According to PBE, Mn2CaO3 (Cmmm) has a net magnetization of 1.16 Bohr magnetons per atom.

At the PET-MAD-S 1.6 (machine-learned potential) level, ZrHf3O8 (P-42m) (+0.5% [001] uniaxial strain) shows a cell volume per atom of 11.2 Å^3/atom.

According to PBE, Ti5Nb (Pmm2) (-3% biaxial strain in the (001) plane) has a density of states within about 0.2 eV of the Fermi energy of 1.159 states/eV per atom, an elastic strain energy of 22.45 meV/atom and an average of the two in-plane principal stresses (tension taken as positive) of -7.175 GPa.

According to MEAM (force field), C3Si2 (R3m) (under biaxial strain of -1% in the (11-20) plane) has an elastic strain energy of -3.465 meV/atom and an average of the two in-plane principal stresses (tension taken as positive) of -5.359 GPa.

At the PET-OMat-S (machine-learned potential) level, PtK2H6 (Fm-3m) (under biaxial strain of -1.2% in the (110) plane) shows an elastic strain energy of 0.432 meV/atom and an average of the two in-plane principal stresses (tension taken as positive) of -0.379 GPa.

According to LDA, Cu9PrMg2 (P63/mmc) has a maximum local spin moment of 1.894 Bohr magnetons.

At the PBEsol+U level, LiFeHfO4 (I-4m2) shows a net magnetization of 0.00 Bohr magnetons per atom.

According to PBEsol, Li2Sn2O5 (Ccc2) (+1.5% uniaxial strain along [010], other dimensions held) has a theoretical band-gap energy of 1.87 eV.

At the PBE level, Bi12Ni4Pr (Im-3) shows a cell length a of 9.738 Å.

According to SevenNet-l3i5+D3(BJ) (machine-learned potential), Li6NBr3 (C2/m) has a cell volume per atom of 17.5 Å^3/atom. When Li6NBr3 (Fm-3m) is measured, the volume is 17.59 Å³/atom (diffraction).

At the MACE-MPA-0 (machine-learned potential) level, SnPdAg2 (Pm) shows a lowest zone-centre optic mode frequency (negative when imaginary) of 44.36 cm-1.

At the MACE-MPA-0+D3(BJ) (machine-learned potential) level, CdZn3O4 (P-43m) shows a lowest zone-centre optic mode frequency (negative when imaginary) of 91.90 cm-1.

At the r2SCAN+rVV10 level, PtPdGeSi (Pm) (-2.4% [001] uniaxial strain) shows a density of states within about 0.4 eV of the Fermi energy of 0.253 states/eV per atom.

At the PBEsol level, MnScO3 (P63/mmc) shows a cell length a of 3.337 Å, a cell length c of 11.32 Å, a D_calc of 4.500 g/cm3 and a mean NN distance of 1.950 Å. Measurements on MnScO3 (hexagonal, LuMnO3 type, P63cm) find a density of 4.48 g/cm³ (X-ray).

According to RPBE, HgMnPb2O4 (P4/mmm) (under 5 GPa pressure) has a net magnetization of 0.00 Bohr magnetons per atom.

According to WC, ZrHf2CAs (R3m) (remark: doubtful: it includes the strain energy of another functional's geometry) has an E_form of -0.68 eV per atom.